DFT results

Within RPBE, pyrite-type nickel disulphide (remark: in its own antiferromagnetic order) is found to have a magnetic moment of 0.0 μ_B/atom.
monoclinic chromous fluoride (P2_1/c) was studied in DFT-HSE06 (remark: in its own antiferromagnetic order), where its magnetic moment equals 0.0 μ_B/atom.
bcc vanadium metal was studied in rev-vdW-DF2, where its magnetic moment equals 0.0 μ_B/atom.
Within rVV10, CePt2 (Fd-3m) is found to have a magnetic moment of 0.0 μ_B/atom.
Within DFT-PBE, H-phase Ti2AlC is found to have a magnetic moment of 0.0 μ_B/atom.
gamma-TiAl (P4/mmm) was studied in r²SCAN+rVV10 (remark: in its own antiferromagnetic order), where its magnetic moment equals 0.0 μ_B/atom.
Ce6Si4S17 (P-1) was studied in RPBE, where its magnetic moment equals 0.1 μ_B/atom.
NbMn2 (P63/mmc) was studied in BEEF-vdW (remark: in its own antiferromagnetic order), where its magnetic moment equals 0.0 μ_B/atom.
Within vdW-DF3-opt2, L21 Ni2HfGa is found to have a magnetic moment of 0.0 μ_B/atom.
monoclinic calcium gadolinium oxoborate (Cm) was studied in DFT (LDA) (remark: in its own antiferromagnetic order), where its magnetic moment equals 0.0 μ_B/atom.
Within DFT-PBE, L12 Fe3Pt (Pm-3m) is found to have a magnetic moment of 2.1 μ_B/atom. Experimentally, it has a saturation moment per atom of 2.15 μB.
manganese(II) aluminate spinel (Fd-3m) was studied in BLYP (remark: in its own antiferromagnetic order), where its magnetic moment equals 0.0 μ_B/atom.